First-principles data

At the GW (G₀W₀@r2SCAN) level, tetragonal LaCuOSe (lanthanum copper oxyselenide) [P4/nmm] shows a calculated least direct gap of 2.82 eV, a calculated band gap with spin-orbit coupling of 2.77 eV and a calculated least direct gap with spin-orbit coupling of 2.77 eV. Measurements on LaCuOSe (P4/nmm) find a band gap of 2.8 eV (ZrCuSiAs type) and a band gap of 2.8 eV (direct).

At the GW (G₀W₀@r2SCAN) level, CuAl3P2Se2 [P-4m2] shows a calculated least direct gap of 2.16 eV, a calculated band gap with spin-orbit coupling of 2.14 eV and a calculated least direct gap with spin-orbit coupling of 2.14 eV.

According to GW (G₀W₀@r2SCAN), SrZnAsF [P4/nmm] has a calculated least direct gap of 1.86 eV.

According to G₀W₀@r2SCAN, tetragonal BaTiO3 [P4mm] (on the r2SCAN structure) has a calculated least direct gap of 3.84 eV. In the lab, it shows a smallest direct gap of 3.05 eV (tetragonal, single crystal, 298 K, from k^2 extrapolation, optical absorption edge).

At the r2SCAN+U level, triclinic chromium vanadium oxide CrV2O6 [P-1] shows a calculated least direct gap of 1.22 eV.

According to GW (G₀W₀@r2SCAN), tetragonal Ag2CuPS4 [I-4] has a calculated least direct gap of 2.47 eV, a calculated band gap with spin-orbit coupling of 2.36 eV and a calculated least direct gap with spin-orbit coupling of 2.44 eV.

According to GW (G₀W₀@r2SCAN), Ruddlesden–Popper NaNdTiO4 [P4/nmm] (remark: 4f levels left out) has a calculated least direct gap of 4.74 eV.

According to G₀W₀@r2SCAN, spinel silver(I) molybdate (at the r2SCAN geometry) has a calculated least direct gap of 3.92 eV. As measured, it has an optical gap of 3.38 eV (the highest of five samples, the lowest being 3.30 eV, at an unstated temperature, by diffuse reflectance, on a powder).

At the GW (G₀W₀@r2SCAN) level, orthorhombic La(CN2)F [Cmcm] shows a calculated least direct gap of 4.85 eV, a calculated band gap with spin-orbit coupling of 4.85 eV and a calculated least direct gap with spin-orbit coupling of 4.85 eV.

According to r2SCAN+rVV10, monoclinic lithium thallium neptunium sulfide LiTl3Np2S6 [C2/m] has a calculated least direct gap of 1.04 eV.

According to GW (G₀W₀@r2SCAN), RhSiTe [P21/c] has a calculated least direct gap of 1.12 eV, a calculated band gap with spin-orbit coupling of 0.85 eV and a calculated least direct gap with spin-orbit coupling of 1.12 eV.

According to hybrid DFT (HSE06), orthorhombic Ca5Sb2P [Pnma] has a calculated least direct gap of 1.06 eV and a calculated band gap with spin-orbit coupling of 0.80 eV.

According to G₀W₀@HSE06, chalcopyrite CuGaSe2 [I-42d] (on the r2SCAN structure) has a calculated least direct gap of 1.70 eV. In the lab, it shows a band gap of 1.68 eV (chalcopyrite).

At the evGW0 level, Ag2WO4 [Pnn2] (on the r2SCAN structure) shows a calculated least direct gap of 3.54 eV. When Ag2WO4 (Pnn2) is measured, the optical gap is 3.22 eV (at an unstated temperature, on a commercial sample).

At the hybrid DFT (HSE06) level, Rb8I4Br3 [C2/m] shows a calculated least direct gap of 0.81 eV and a calculated band gap with spin-orbit coupling of 0.61 eV.

At the hybrid DFT (HSE06) level, CsRbBiF6 [P-31c] shows a calculated least direct gap of 1.58 eV and a calculated band gap with spin-orbit coupling of 1.57 eV.

At the G₀W₀@PBE level, Ruddlesden–Popper Sr3Ti2O7 [I4/mmm] (on the r2SCAN structure) shows a calculated least direct gap of 3.99 eV.

At the GW (G₀W₀@r2SCAN) level, tetragonal cadmium zinc oxide CdZn4O5 [I-4m2] shows a calculated least direct gap of 2.24 eV, a calculated band gap with spin-orbit coupling of 2.22 eV and a calculated least direct gap with spin-orbit coupling of 2.22 eV.

According to GW (G₀W₀@r2SCAN), rhombohedral calcium iridium fluoride CaIrF6 [R-3] has a calculated least direct gap of 3.03 eV, a distance between the two spins' conduction bottoms of 3.03 eV, a quasiparticle weight at valence top of 0.67 and a quasiparticle weight at conduction bottom of 0.65.

According to GW (G₀W₀@r2SCAN), tetragonal AgMgAsO4 [I-4] has a calculated least direct gap of 5.37 eV, a quasiparticle weight at valence top of 0.78, a quasiparticle weight at conduction bottom of 0.85, a calculated band gap with spin-orbit coupling of 4.92 eV and a calculated least direct gap with spin-orbit coupling of 5.30 eV.

At the GW (G₀W₀@r2SCAN) level, monoclinic Cu2InGaTe2Se2 [C2] shows a calculated least direct gap of 0.91 eV, a calculated band gap with spin-orbit coupling of 0.80 eV and a calculated least direct gap with spin-orbit coupling of 0.80 eV.

At the GW (G₀W₀@r2SCAN) level, wurtz-stannite Ag2CdGeS4 shows a calculated least direct gap of 2.03 eV, a calculated band gap with spin-orbit coupling of 2.02 eV and a calculated least direct gap with spin-orbit coupling of 2.02 eV. In experiments on Ag2CdGeS4 (orthorhombic), the band gap is 2.32 eV. In experiments on Ag2CdGeS4 (Pna21), the band gap is 2.32 eV (UV/vis/NIR diffuse reflectance).

At the DFT (r2SCAN) level, triclinic BaRuO4F [P-1] shows a calculated least direct gap of 0.51 eV.

At the GW (G₀W₀@HSE06) level, orthorhombic calcium silver antimonide CaAgSb [Pnma] shows a calculated least direct gap of 1.01 eV, a calculated band gap with spin-orbit coupling of 0.67 eV and a calculated least direct gap with spin-orbit coupling of 0.94 eV.

According to GW (G₀W₀@r2SCAN), ZnInRhO4 [Imma] has a calculated least direct gap of 2.49 eV, a quasiparticle weight at valence top of 0.74, a quasiparticle weight at conduction bottom of 0.78, a calculated band gap with spin-orbit coupling of 2.51 eV and a calculated least direct gap with spin-orbit coupling of 2.51 eV.

According to G₀W₀@HSE06, alpha-silver orthovanadate (at the r2SCAN geometry) has a calculated least direct gap of 3.07 eV.

At the GW (G₀W₀@r2SCAN) level, tetragonal CuPS3 [P4_2/mnm] shows a calculated least direct gap of 2.48 eV, a calculated band gap with spin-orbit coupling of 2.38 eV and a calculated least direct gap with spin-orbit coupling of 2.45 eV. In the lab, it shows a band gap of 2.2 eV (298 K, UV-vis diffuse reflectance).

At the evGW0 level, orthorhombic barium silver tin sulfide BaAg2SnS4 [I222] (at the r2SCAN geometry) shows a calculated least direct gap of 2.61 eV.

At the GW (G₀W₀@r2SCAN) level, delafossite SmCuO2 (remark: 4f levels left out) shows a calculated least direct gap of 4.28 eV, a quasiparticle weight at valence top of 0.69 and a quasiparticle weight at conduction bottom of 0.80.

According to G₀W₀@r2SCAN, kesterite-type CZGSe (at the r2SCAN geometry) has a calculated least direct gap of 0.91 eV. When it is measured, the band gap is 1.38 eV (powder, diffuse reflectance).

According to G₀W₀@r2SCAN, plus r2SCAN's shift by spin-orbit coupling, wurtzite-stannite copper cadmium germanium sulfide [Pmn2_1] (at the r2SCAN geometry) has a calculated least direct gap of 1.63 eV. When it is measured, the band gap is 2.05 eV (orthorhombic wurtzite-like, quoted from earlier experiment).

According to hybrid DFT (HSE06), NaSr3MoO6 [C2/c] has a calculated least direct gap of 1.62 eV.